Calculated properties

Q: What does PBEsol give for FeCo$_{4}$Pd$_{2}$Pt$_{3}$ (Pmm2) (under an applied pressure of 10 GPa)?
A: The D(E) averaged from about 0.2 eV below to about 0.2 eV above E$_{F}$ is 1.036 states/eV per atom, the spin polarization near E$_{F}$ is -63.72 % and the highest spin moment of any atom is 2.846 μB.

Task: estimate the PBEsol result for BaCoSn3 (I4mm) (+3.6% shear strain between [110] and [001]).
Answer: D(E) averaged from about 0.2 eV below to about 0.2 eV above E$_{F}$ 0.490 states/eV per atom, strain-induced change in total energy 3.200 meV atom⁻¹ and stress in shear 1.159 GPa

Task: estimate the PBEsol result for Bi$_{2}$O$_{2}$Te (I4/mmm) (biaxial ε$_{∥}$ = +2.4%, (100) plane).
Answer: D(E) averaged from about 0.2 eV below to about 0.2 eV above E$_{F}$ 0.065 states/eV per atom, strain-induced change in total energy 7.753 meV atom⁻¹ and avg. in-plane stress (+ = tension) 2.737 GPa

Task: estimate the r2SCAN result for FeCoPtNi (Pmmm).
Answer: D(E) averaged from about 0.2 eV below to about 0.2 eV above E$_{F}$ 0.497 states/eV per atom, Fermi velocity averaged over the Fermi surface 4.751 10⁵ m/s, spin polarization near E$_{F}$ -42.43 % and highest spin moment of any atom 3.130 μB

Q: What does PBEsol give for Ti$_{4}$MoN$_{5}$ (I4/mmm)?
A: The D(E) averaged from about 0.2 eV below to about 0.2 eV above E$_{F}$ is 0.432 states/eV per atom.

Q: What does r2SCAN give for Ru$_{2}$CoNiSi$_{4}$ (Cmmm) (+1.5% (010) biaxial strain, out-of-plane dimension fixed) (remark: doubtful: the average over energy may be far from the value at the Fermi level itself, and can even change the other way)?
A: The D(E) averaged from about 0.2 eV below to about 0.2 eV above E$_{F}$ is 0.621 states/eV per atom.

Task: estimate the r2SCAN+rVV10 result for Ti$_{2}$W$_{2}$AgCu$_{5}$ (P4mm).
Answer: D(E) averaged from about 0.2 eV below to about 0.2 eV above E$_{F}$ 0.425 states/eV per atom, spin polarization near E$_{F}$ 9.03 % and highest spin moment of any atom 0.316 μB

Q: What does HSE06 give for ZrTe$_{3}$Se (Ama2)?
A: The D(E) averaged from about 0.2 eV below to about 0.2 eV above E$_{F}$ is 0.111 states/eV per atom, the G$_{VRH}$ is 25.62 GPa, the Hill Young's modulus E$_{H}$ is 60.63 GPa, the Poisson's ratio from the Hill-averaged bulk and shear moduli is 0.183, the polycrystalline longitudinal elastic wave velocity v$_{l}$ is 3.293 km s⁻¹ and the isotropic aggregate V$_{S}$ is 2.050 km s⁻¹.

Experimentally, UGeS (P4/nmm) has an ordered moment of 1.26 μB (for U, 4 K, neutron powder diffraction).
Q: What does HSEsol give for UGeS (P4/nmm)?
A: The D(E) averaged from about 0.2 eV below to about 0.2 eV above E$_{F}$ is 0.276 states/eV per atom, the spin polarization near E$_{F}$ is 12.90 % and the highest spin moment of any atom is 1.906 μB.

Task: estimate the LDA result for delafossite PdCoO2 (R-3m) (+1% uniaxial strain along [0001]).
Answer: D(E) averaged from about 0.2 eV below to about 0.2 eV above E$_{F}$ 0.249 states/eV per atom and Fermi velocity averaged over the Fermi surface 3.647 10⁵ m/s

Task: estimate the TPSS result for eta2-AlCu (C2/m).
Answer: D(E) averaged from about 0.2 eV below to about 0.2 eV above E$_{F}$ 0.210 states/eV per atom

Q: What does optB88-vdW give for 2Ha-TaSe$_{2}$?
A: The D(E) averaged from about 0.2 eV below to about 0.2 eV above E$_{F}$ is 0.834 states/eV per atom.

Q: What does PBEsol give for Mo2RhNi (Pmmn) (+0.75% biaxial strain in the (001) plane)?
A: The D(E) averaged from about 0.2 eV below to about 0.2 eV above E$_{F}$ is 0.684 states/eV per atom, the strain-induced change in total energy is 2.338 meV atom⁻¹ and the avg. in-plane stress (+ = tension) is 3.748 GPa.

Task: estimate the BEEF-vdW result for Nb$_{4}$VRh$_{5}$ (P4/mmm).
Answer: D(E) averaged from about 0.2 eV below to about 0.2 eV above E$_{F}$ 0.926 states/eV per atom

Q: What does PBEsol give for Mo3Ir2NiSi3 (P3m1) (on the lattice of Mo3Co2NiSi3)?
A: The D(E) averaged from about 0.2 eV below to about 0.2 eV above E$_{F}$ is 0.546 states/eV per atom, the elastic stiffness constant C$_{11}$ is 323.8 GPa, the elastic stiffness constant C$_{12}$ is 343.7 GPa, the elastic stiffness constant C$_{13}$ is 308.2 GPa, the elastic stiffness constant C$_{33}$ is 465.5 GPa and the elastic stiffness constant C$_{44}$ is 53.95 GPa.

Task: estimate the r2SCAN result for Cu$_{2}$CrSiSe$_{4}$ (I$\bar{4}$2m).
Answer: D(E) averaged from about 0.2 eV below to about 0.2 eV above E$_{F}$ 0.166 states/eV per atom, spin polarization near E$_{F}$ 99.98 % and highest spin moment of any atom 3.826 μB

Q: What does WC give for BaAgPb$_{6}$ (P4/mmm)?
A: The D(E) averaged from about 0.2 eV below to about 0.2 eV above E$_{F}$ is 0.400 states/eV per atom.

Q: What does PBEsol give for TiNbBi (P4/nmm)?
A: The D(E) averaged from about 0.2 eV below to about 0.2 eV above E$_{F}$ is 0.569 states/eV per atom, the G$_{VRH}$ is 71.57 GPa, the Hill Young's modulus E$_{H}$ is 181.7 GPa, the elastic stiffness constant C$_{11}$ is 211.3 GPa, the elastic stiffness constant C$_{12}$ is 94.31 GPa and the elastic stiffness constant C$_{13}$ is 84.44 GPa.

Q: What does MS1 give for V$_{4}$Mo$_{3}$Os$_{2}$ (P$\bar{3}$m1) (under an applied pressure of 8 GPa)?
A: The D(E) averaged from about 0.2 eV below to about 0.2 eV above E$_{F}$ is 0.555 states/eV per atom.

Q: What does HSE06 give for Co$_{5}$PtCu (I4mm)?
A: The D(E) averaged from about 0.2 eV below to about 0.2 eV above E$_{F}$ is 0.358 states/eV per atom, the spin polarization near E$_{F}$ is -43.16 % and the highest spin moment of any atom is 2.236 μB.

Q: What does r2SCAN give for Ti$_{5}$Si$_{3}$Ge$_{2}$ (Cm) (in the Sn$_{5}$Si$_{3}$Ge$_{2}$ lattice)?
A: The D(E) averaged from about 0.2 eV below to about 0.2 eV above E$_{F}$ is 1.018 states/eV per atom.

Q: What does r2SCAN give for In$_{2}$Ga$_{2}$AsSb$_{3}$ (R$\bar{3}$m) (uniaxial strain ∥ [0001]: -2.25%, transverse dimensions constant) (remark: doubtful)?
A: The D(E) averaged from about 0.2 eV below to about 0.2 eV above E$_{F}$ is 0.550 states/eV per atom.

Q: What does LDA give for CuInSn$_{6}$ (R$\bar{3}$)?
A: The D(E) averaged from about 0.2 eV below to about 0.2 eV above E$_{F}$ is 0.463 states/eV per atom.

Task: estimate the TASK result for rock-salt ScSe (Fm$\bar{3}$m) (biaxial ε$_{∥}$ = -1.5%, (111) plane).
Answer: D(E) averaged from about 0.2 eV below to about 0.2 eV above E$_{F}$ 0.574 states/eV per atom and Fermi velocity averaged over the Fermi surface 6.854 10⁵ m/s